{"compound": "rock-salt CaTe", "space_group": "Fm-3m", "system": "neutral Ca vacancy, 32-atom cell", "method": "DFT (PBE)", "calculated widest gap near the Fermi level [eV]": 1.650, "calculated gap between filled and empty levels [eV]": 0.000, "measured": "undoped CaTe (Fm-3m): optical gap 4.1 eV"}